DFT results

Task: estimate the r2SCAN meta-GGA result for Ru3GeSi2 [Pmma].
Answer: D_calc 9.34 g/cc, E_hull (compound itself excluded from the hull) 35 meV per atom, E_coh 5.85 eV atom⁻¹ and total DOS at the Fermi energy 0.14 per eV per atom

Q: What does r2SCAN+rVV10 give for trigonal BiRuO3(SeO4) [P-3]?
A: The D_calc is 5.77 g/cc, the E_hull (compound itself excluded from the hull) is 72 meV per atom and the E_coh is 4.17 eV atom⁻¹.

Q: What does r2SCAN meta-GGA give for tetragonal CuMg4Zn12Be2AlTe20 [I-4]?
A: The shear modulus G is 23 GPa and the Young modulus is 59 GPa.

Task: estimate the r2SCAN meta-GGA result for the (0001) surface of La24Cu21Sb32 [R3].
Answer: surface energy γ 1.0 J/m²

Task: estimate the r2SCAN+rVV10 result for AgMgPS4 [Pc].
Answer: D_calc 3.27 g/cc and E_coh 3.64 eV atom⁻¹

Task: estimate the r2SCAN+rVV10 result for rhombohedral HoZnPO [R-3m].
Answer: mean atomic volume 16 A^3/atom

Q: What does r2SCAN meta-GGA give for the (001) surface of Mo3Pd25In4 [P4mm]?
A: The surface energy γ is 1.4 J/m².

Task: estimate the HSE06 hybrid DFT result for monoclinic TmCuW2O8 [P2/c].
Answer: mean atomic volume 12 A^3/atom
Measurements on TmCuW2O8 (P2/c) find a volume of 12.11 Å³/atom (diffraction).